Task: estimate the DFT-PBEsol result for B2 RuGa (space group Pm-3m, no. 221) (under 4.5 GPa pressure).
Answer: a-axis lattice constant 2.971 Å, mass per unit volume 10.82 g/cm^3, ⟨d<sub>NN</sub>⟩ 2.573 Å, shortest Ru–X distance (X in the first shell) 2.573 Å, distance from Ru to its farthest first-shell neighbor 2.573 Å and volume strain ε<sub>V</sub> -1.887 %
In experiments on RuGa (Pm-3m) at ambient pressure, a = 3.01 Å (diffraction).